{"compound": "tetragonal AlAgSiSe4", "space_group": "No. 82", "method": "SCAN", "remark": "doubtful: it includes the strain energy of another functional's geometry", "ΔEf [eV/atom]": -0.61}
{"compound": "ScInS2", "space_group": "P63/mmc", "method": "DFT (PBEsol)", "incompressibility [GPa]": 54}
{"compound": "marcasite FeS2", "space_group": "Pnnm", "system": "-0.75% biaxial strain in the (001) plane", "method": "r2SCAN meta-GGA", "remark": "without LO-TO splitting", "maximum zone-center phonon frequency (no LO-TO splitting) [1/cm]": 467, "experimental value": "unstrained FeS2 (Pnnm): highest zone-centre phonon 455 cm⁻¹ (Raman scattering)"}
{"compound": "Cd2Si2PSbAs2", "space_group": "C2", "system": "+1% uniaxial strain along [010]", "method": "r2SCAN meta-GGA", "lowest zone-centre optic mode frequency (negative when imaginary) [1/cm]": 50.01}
{"compound": "tetragonal Au5MgAs", "space_group": "No. 123", "method": "r²SCAN+D3(BJ)", "ΔEf [eV/atom]": -0.13}
{"compound": "MgCd2Zn3Se6", "space_group": "P3m1", "method": "PET-MAD-S 1.6 (machine-learned potential)", "atomic volume [A^3/atom]": 25.3}
{"compound": "orthorhombic bismuth selenochloride", "space_group": "No. 59", "method": "rVV10", "computed min. direct gap [eV]": 1.385}
{"compound": "D022 titanium trialuminide", "space_group": "No. 139", "method": "MACE-MPA-0 (machine-learned potential)", "atomic volume [A^3/atom]": 15.6}
{"compound": "tetragonal Ni3Nb2Mg", "space_group": "No. 123", "system": "constrained to the MgNb2Ir3 lattice", "method": "r2SCAN meta-GGA", "lowest zone-centre optic mode frequency (negative when imaginary) [1/cm]": 72.35}
{"compound": "Sc2AlN3", "space_group": "P-3m1", "method": "r²SCAN0", "computed energy gap [eV]": 2.42}
{"compound": "monoclinic ThAg2K2S4", "space_group": "No. 12", "system": "ε_[100] = +1.6%, uniaxial", "method": "B3PW91", "computed energy gap [eV]": 2.84}
{"compound": "tetragonal Al3GaN4", "space_group": "No. 115", "system": "biaxially strained by -3.6% in the (001) plane", "method": "OFR2", "E_strain [meV per atom]": 26.98, "mean biaxial stress (tension positive) [GPa]": -11.37}
{"compound": "HfTi2C2", "space_group": "R-3m", "method": "HSE06 hybrid DFT", "computed energy gap [eV]": 0.00}
{"compound": "hexagonal rhodium metal", "space_group": "No. 194", "system": "biaxially strained by -1% in the (0001) plane", "method": "HSE06 hybrid DFT", "density of states within about 0.2 eV of the Fermi energy [states/eV per atom]": 1.083, "Fermi velocity averaged over the Fermi surface [10⁵ m/s]": 4.862}
{"compound": "orthorhombic TaYN2O", "space_group": "No. 46", "method": "HSE06 hybrid DFT", "computed energy gap [eV]": 1.96, "experimental value": "TaYN2O (alloy, Pnma): band gap 2.1 eV (diffuse reflectance)"}
{"compound": "tetragonal AlB4N5", "space_group": "No. 119", "system": "biaxially strained by -0.75% in the (001) plane", "method": "PET-OMAD-S (machine-learned potential)", "E_strain [meV per atom]": 1.595, "mean biaxial stress (tension positive) [GPa]": -5.149}
{"compound": "AgZnAlTe3", "space_group": "Cm", "method": "DFT (PBEsol)", "atomic volume [A^3/atom]": 29.3}
{"compound": "rhombohedral Ga7P2As4Sb", "space_group": "No. 160", "method": "r²SCAN+D3(BJ)", "computed min. direct gap [eV]": 0.208}
{"compound": "tetragonal tantalum digermanide", "space_group": "No. 139", "system": "constrained to the MoGe2 lattice", "method": "r2SCAN meta-GGA", "room-temperature resistivity [μΩ·cm]": 8.1, "experimental value": "unstrained TaGe2 (P6222): resistivity 70.5 μΩ cm (298 K)"}
{"compound": "rhombohedral Ga2Zn3O6", "space_group": "No. 160", "method": "r2SCAN meta-GGA", "remark": "without LO-TO splitting", "maximum zone-center phonon frequency (no LO-TO splitting) [1/cm]": 676}
{"compound": "tetragonal TaTlK2Se4", "space_group": "No. 121", "system": "biaxially strained by -3.6% in the (001) plane", "method": "r2SCAN meta-GGA", "lowest zone-centre optic mode frequency (negative when imaginary) [1/cm]": 40.23, "ε∞ (isotropic average)": 5.290, "n∞ (orientational average)": 2.300, "birefringence (ne − no)": 0.350}
{"compound": "rhombohedral Sc3C2", "space_group": "No. 166", "method": "SevenNet-0 (machine-learned potential)", "remark": "without LO-TO splitting", "maximum zone-center phonon frequency (no LO-TO splitting) [1/cm]": 624}
{"compound": "Cs2SnH6", "space_group": "P-3m1", "method": "HSE06 hybrid DFT", "Debye temperature derived from elastic moduli [K]": 183.0}
{"compound": "hexagonal Al5CuRh4", "space_group": "No. 187", "method": "r2SCAN meta-GGA", "room-temperature resistivity [μΩ·cm]": 13.8}